Computed values

* Cd3SSeTe (space group #44): PBE longest distance from Te to its first shell of neighbours 2.826 Å
* Si3As4 (space group #215): r2SCAN+SOC Poisson's ratio (Hill average) 0.216, longitudinal speed of sound in a polycrystal 5.525 km/s, transverse speed of sound in a polycrystal 3.324 km/s, elastic Debye temperature 393.1 K
* CuSbF4 (space group #65): PBEsol lattice constant a 6.941 Å, lattice constant b 7.150 Å, lattice constant c 3.564 Å, density 4.907 g/cm³, mean distance to the nearest neighbour 2.148 Å, longest distance from Cu to its first shell of neighbours 2.217 Å
* zinc-blende CdTe (space group F-43m), +2% biaxial strain in the (111) plane, other dimensions held: CHGNet 0.3.0+D3(BJ) (machine-learned potential) energy relative to the unstrained cell 5.894 meV/atom, mean in-plane stress, positive in tension 1.373 GPa
* FeNiGe2 (space group #26), -2.25% equibiaxial strain in (001), other strain components zero: PBE density of states within about 0.2 eV of the Fermi level 0.713 states/eV per atom, spin polarisation near the Fermi level -48.13 %, largest spin moment on one atom 0.975 μB, energy relative to the unstrained cell 12.79 meV/atom, mean in-plane stress, positive in tension -7.077 GPa
* Sn6S5Se (space group #164): LDA lowest optical phonon at the zone centre (negative if imaginary) 18.06 cm⁻¹
* Pb2TiSnO6 (space group #38): MS2 (remark: doubtful) hole mass (harmonic mean over directions) 0.679 m_e
* YSc7N8 (space group #123): PET-OMat-S (machine-learned potential) shear modulus (Hill average) 144.0 GPa, Young's modulus (Hill average) 343.2 GPa, elastic constant C11 383.0 GPa, elastic constant C12 75.89 GPa, elastic constant C13 96.63 GPa, elastic constant C33 366.6 GPa
* YCo4B (space group P6/mmm), spins ferromagnetic: PBE volume 12 Å³ per atom [experiment: YCo4B (P6/mmm): volume 12.54 Å³/atom (diffraction)]
* YBi (space group Fm-3m), on the lattice of YSb: PBEsol calculated band gap 0.0 eV [experiment: unstrained YBi (Fm-3m): band gap 0 eV (metallic, no gap)]
* Mg4PbSiO8 (space group #216), (111) in-plane biaxial strain of +3%: PBEsol (remark: doubtful) hole mass (harmonic mean over directions) 2.309 m_e
* Ba2OTe (space group P3m1), at 1.5 GPa: HSE06@PBE calculated band gap 1.8 eV [experiment: Ba2OTe (P4/nmm) at ambient pressure: optical gap 3.0 eV (approximate value)]
* ordered CdSe0.25Te0.75 (space group #156), (0001) in-plane biaxial strain of -1%: r²SCAN lattice constant a 4.515 Å, lattice constant c 15.05 Å, density 5.694 g/cm³, mean distance to the nearest neighbour 2.759 Å, shortest distance from Se to its first shell of neighbours 2.659 Å, longest distance from Se to its first shell of neighbours 2.718 Å
* InSbNi2O6 (space group R3): HSEsol calculated smallest direct gap 2.559 eV, largest spin moment on one atom 1.678 μB [experiment: ordered moment 1.89 μB (trigonal corundum-related Ni3TeO6 type, for Ni, 1.7 K, neutron powder diffraction)]
* AuInSeTe (space group #156), under 2 GPa pressure: TPSS volume 30 Å³ per atom
* TaTi3Si2Ge2 (space group Pmmm), +3% uniaxial strain along [010]: PBE density of states within about 0.2 eV of the Fermi level 0.627 states/eV per atom, energy relative to the unstrained cell 5.150 meV/atom, uniaxial stress, positive in tension 3.671 GPa
* La2ScAlO6 (space group P4/mmm): PBE formation energy -3.3 eV per atom
* half-Heusler TiPtSn (space group F-43m), +1.5% biaxial strain in the (001) plane: CHGNet 0.3.0 (machine-learned potential) energy relative to the unstrained cell 1.337 meV/atom, mean in-plane stress, positive in tension 0.949 GPa
* A15 Ta3Au (space group #223), (110) in-plane biaxial strain of -1.5%: PBEsol density of states within about 0.2 eV of the Fermi level 1.337 states/eV per atom, energy relative to the unstrained cell 7.351 meV/atom, mean in-plane stress, positive in tension -4.808 GPa
* B2 AuZn: LDA (remark: without LO-TO splitting) highest zone-center phonon frequency 149 cm⁻¹
* WN (space group #186), (10-10) in-plane biaxial strain of -2.4%: PBEsol volume 11 Å³ per atom [experiment: unstrained WN (P-6m2): volume 10.23 Å³/atom (diffraction)]
* ordered Ga0.5Al0.5N (space group #156): PBE+rVV10L volume 11 Å³ per atom
* GeSi2O6 (space group #21), (100) in-plane biaxial strain of +3.6%: PBEsol calculated band gap 4.1 eV
* w-InN, sheared by +2.4% between the [0001] and [1-100] axes: GFN1-xTB (tight binding) lowest optical phonon at the zone centre (negative if imaginary) 67.79 cm⁻¹
* Hf2ZrTi2N5 (space group #166), uniaxial strain ∥ [0001]: +0.75%: PBE mean transverse strain -0.216 %
* 14H-SiC (space group P3m1), -1.2% biaxial strain in the (0001) plane: PBEsol mean electron effective mass 0.47 electron masses [experiment: unstrained SiC (α, wurtzite, P63mc): electron mass 0.6 m_e]
* ZrMn2 Laves phase, AFM stacking of FM (11-20) layers: LDA (remark: doubtful: it includes the strain energy of another functional's geometry) energy relative to the ferromagnetic start -3.93 meV per Mn atom
* ordered Sr0.75Ca0.25Se (space group #65), (001) in-plane biaxial strain of -2.4%: r2SCANh calculated band gap 3.0 eV
* Cs2LaYZn2Te6 (space group #12), uniaxial strain ∥ [001]: -1%: PET-OMat-S (machine-learned potential) energy relative to the unstrained cell 0.572 meV/atom, uniaxial stress, positive in tension -0.471 GPa
* NiCuAl2 (space group #44): PET-MAD-S 1.6 (machine-learned potential) volume 13 Å³ per atom
* ordered Ge0.2Si0.8C (space group #8), uniaxial [010] strain of +3%, laterally clamped: PBE mean distance to the nearest neighbour 1.910 Å, shortest distance from Si to its first shell of neighbours 1.890 Å, longest distance from Si to its first shell of neighbours 1.941 Å
* Cs3TaO8 (space group I-42m): PBEsol density 5.311 g/cm³, mean distance to the nearest neighbour 1.898 Å, lattice constant a 7.358 Å, lattice constant c 8.173 Å, mean distance from the Cs site to its first shell of neighbours 2.992 Å [experiment: a = 7.394 Å (powder X-ray diffraction)]